Within TASK, a (010)-oriented film of Ga3PAs2 (~10 Å slab cut parallel to the {10-10} planes of the hexagonal parent structure) is found to have a CBM depth below vacuum of 3.4 eV. Within SCAN+rVV10, a (101)-oriented surface of cristobalite-type GeO2 (P41212) (thickness t = 4.1 Å) (remark: doubtful: it includes the strain energy of another functional's geometry) is found to have a surface energy γ of 0.5 J/m2. A (110)-oriented surface of monoclinic Hf3Ni2Si4 (C2/m) (thickness t = 10.7 Å) was studied in SevenNet-l3i5 (machine-learned potential), where its surface energy γ equals 1.7 J/m2. Within DFT (r2SCAN), a (100)-oriented film of MgHfBi (~11 Å thick ({110} of the parent tetragonal lattice)) is found to have an average DOS within approximately ±0.2 eV of the Fermi level of 0.424 states/eV per atom. The (100) surface of CaPdBi (Pnma) (3.7 Å film) was studied in PET-OMat-S (machine-learned potential), where its surface energy γ equals 0.7 J/m2. Within HSE12s, a (001)-oriented surface of cubic ReAl12 (Im-3) (thickness t = 3.7 Å) is found to have an average DOS within approximately ±0.2 eV of the Fermi level of 0.448 states/eV per atom. A (100)-oriented surface of tetragonal RbMnSe2 (I-4m2) (thickness t = 7.9 Å) was studied in hybrid DFT (HSE06), where its theoretical energy band gap equals 0.0 eV. Ga4AlN3P2 (C2) was studied in DFT (r2SCAN), where its m_e* equals 0.17 m₀. An As(Ge) center in orthorhombic La4GeTe3 (Cmmm) (1 of 4 replaced) was studied in DFT-PBEsol, where its average DOS within approximately ±0.4 eV of the Fermi level equals 0.492 states/eV per atom. Within DFT-PBEsol, a (110)-oriented film of HfAgCuIn (~14 Å thick, outermost Ag replaced by Li) (remark: doubtful) is found to have an average DOS within approximately ±0.2 eV of the Fermi level of 0.473 states/eV per atom. A Fe(Ta) center (site 1 of 2) in beta-BiTaO4 (1 of 4 replaced) was studied in hybrid DFT (HSE06), where its unit cell dimension a equals 5.516 Å, its lattice parameter b equals 7.586 Å, its c-axis length equals 7.738 Å, its average bond length at the dopant site (6 nearest neighbors) equals 1.863 Å and its ΔV_atom/V_atom equals -3.874 %. tetragonal TiNbAu8 (P4/m) was studied in DFT-PBEsol, where its energy of mixing ΔE_mix (reference states: TiAu4 and NbAu4, both in space group I4/m) equals 1.380 meV per atom, its Poisson's ratio (Voigt–Reuss–Hill average) equals 0.404, its longitudinal sound speed in the polycrystalline material equals 3.696 km s⁻¹, its aggregate shear-wave velocity V_S equals 1.484 km s⁻¹ and its Debye temperature from elastic constants equals 195.6 K. Within PBEsol+DMFT, cubic LiCu3MnS4 (P-43m) is found to have a largest local d moment surviving at long times in the paramagnet of 3.144 μB and a max. d-shell μ_inst of 3.425 μB. A (001)-oriented film of YAgS2 (thickness: approx. 12 Å, indexing: ordered cell, substitution: Se for outermost S) was studied in hybrid DFT (HSE06), where its theoretical min. direct gap equals 2.846 eV. A (010)-oriented surface of monoclinic ordered Cd0.6Zn0.4Te (Cm) (thickness t = 8.9 Å) was studied in DFT (r2SCAN), where its theoretical min. direct gap equals 2.000 eV. Experiment gives Cd0.6Zn0.4Te (alloy, F-43m) a band gap of 1.84 eV (film, 4.5 K, exciton photoluminescence plus binding energy). An atomically thin sheet of orthorhombic InAlS2Se (Cmc21) (thickness 1 layer) was studied in SCAN+rVV10, where its CBM depth below vacuum equals 4.5 eV.